First-principles data

YReFe2Si2 (Cmmm) by PBE => formation energy -0.5 eV atom⁻¹
tetragonal PbTiO3 (P4mm) by PBE => formation energy -2.3 eV atom⁻¹; vs experimental value: formation enthalpy -286.5 kcal/mol (distorted CaTiO3 type, 298 K)
PtCu4Al2 (R3m) by PBE => average volume per atom 14 A^3/atom
Hf2Zr3O10 (C2/m), +4.5% shear strain between [001] and [010] by PBEsol => calculated bandgap 3.4 eV
rhombohedral Mo1 Re1 S4 (#160), under an applied pressure of 3 GPa by rev-vdW-DF2 => average volume per atom 17 A^3/atom
SnGe (F-43m) by LAK => average volume per atom 31 A^3/atom
L12 ScPd₃ by SCAN => formation energy -0.9 eV atom⁻¹
Hf3SnO8 (P-4m2) by PET-OMAD-S (machine-learned potential) => average volume per atom 11 A^3/atom
NbWS2Se2 (P3m1) by PBE+D3(BJ) => formation energy -0.9 eV atom⁻¹
BaCaZr2O6 (I-42m) by MACE-MPA-0 (machine-learned potential) => lowest zone-centre optic mode frequency (negative when imaginary) -110.6 cm^-1
CdCoO2 (R-3m) by LDA (VWN) => magnetic moment 0.8 μ_B/atom
Hg2Cd2O3S (P4/mmm) by MACE-MPA-0 (machine-learned potential) => lowest zone-centre optic mode frequency (negative when imaginary) -70.18 cm^-1
rhombohedral Cd1 Mg2 O6 Zn3 (#146), ε = +2.4% along [0001], all other strain components zero by PBEsol (remark: without LO-TO splitting) => highest optical phonon frequency at Γ 553 cm^-1
trigonal C1 Mo2 N1 Zr4 (#164) by PBE => electronic DOS in a window of about ±0.2 eV centered on the Fermi energy 1.091 states/eV per atom
triclinic Br3 Cs1 Sr1 (#1), under an applied pressure of 4 GPa by PBE => calculated lowest direct band-gap energy E_dir 4.729 eV
orthorhombic O1 Sn1 (#36) by HSE06@PBE => calculated bandgap 1.9 eV; vs experimental value: O1 Sn1 (P4/nmm): band gap 0.7 eV
cubic PbZrO₃ (#221) by BLYP => average volume per atom 15 A^3/atom; vs experimental value: PbZrO3 (Pbam): volume 14.25 Å³/atom (300 K, diffraction)
ordered ZrS₀.₅Se₁.₅, free-standing 2D crystal by PBE => formation energy -1.4 eV atom⁻¹
monoclinic ordered Hf₀.₅Ti₀.₅GeO₄ (#12), ε_biax = -1% in the (010) plane by GW (G0W0@PBE) => calculated bandgap 3.2 eV
ZrSiO4 (F-43m) by PBEsol => calculated lowest direct band-gap energy E_dir 5.052 eV
tetragonal ordered CdTe₀.₅Se₀.₅ (#123) by r²SCAN+rVV10 => formation energy -0.5 eV atom⁻¹
rhombohedral C3 Ti4 (#166) by PBEsol => electronic DOS in a window of about ±0.2 eV centered on the Fermi energy 0.747 states/eV per atom
rhombohedral Ba2 C1 Si3 (#155) by WC => calculated bandgap 0.0 eV
hexagonal ordered GaSe₀.₅S₀.₅ (#186), ε = +2% along [11̄00], all other strain components zero by PBEsol+D3 => hole eff. mass (directional harmonic avg.) 0.273 m0, ΔE vs. the undeformed cell 2.590 meV per atom, applied uniaxial stress (σ > 0 for tension) 2.037 GPa
CrVO4-type FePO₄, (001) biaxial strain, ε_∥ = +2%, ε_⊥ = 0 by PBEsol (remark: doubtful: the average over energy may be far from the value at the Fermi level itself, and can even change the other way) => electronic DOS in a window of about ±0.4 eV centered on the Fermi energy 0.238 states/eV per atom, spin polarization near E_F -14.67 %
high quartz (SiO₂), ε_biax = +1.6% in the (0001) plane by Vashishta (force field) (remark: without LO-TO splitting) => highest optical phonon frequency at Γ 568 cm^-1; vs experimental value: unstrained SiO2 (rutile (stishovite), P42/mnm): highest zone-centre phonon 967 cm⁻¹ (Raman scattering)
GaAlN2 (Cm), +1% biaxial strain in the (001) plane by PBE => cell parameter a 11.77 Å, lattice parameter b 3.205 Å, length of lattice vector c 7.475 Å, density ρ 4.567 g/cm^3, mean nearest-neighbour (NN) spacing 1.930 Å, shortest Ga nearest-neighbour distance 1.959 Å
SbB7N8 (Imm2), on the lattice of AlB7N8 by GFN1-xTB (tight binding) => electronic DOS in a window of about ±0.4 eV centered on the Fermi energy 0.138 states/eV per atom
tetragonal ordered Cd₀.₅Zn₀.₅S (#115), ε = +2% along [110], all other strain components zero by LDA (remark: doubtful) => one-third of the trace of the high-frequency dielectric tensor 6.393, orientationally averaged refractive index in the long-wavelength limit 2.528
HfZrO4 (P21), +1.6% biaxial strain in the (100) plane, other dimensions held by PBE => ΔE vs. the undeformed cell 8.061 meV per atom, average in-plane normal stress (+ tensile, − compressive) 6.908 GPa
tetragonal Cs1 F4 K1 Mn1 (#107) by CHGNet 0.3.0+D3(BJ) (machine-learned potential) => G_Hill 13.97 GPa, polycrystalline Young's modulus (Hill) 37.29 GPa, elastic modulus C11 70.68 GPa, elastic modulus C12 23.50 GPa, elastic modulus C13 22.30 GPa, elastic modulus C33 60.82 GPa
Ga1 Te1, free-standing 2D crystal, +6% equibiaxial in-plane strain by PBEsol => calculated bandgap 0.7 eV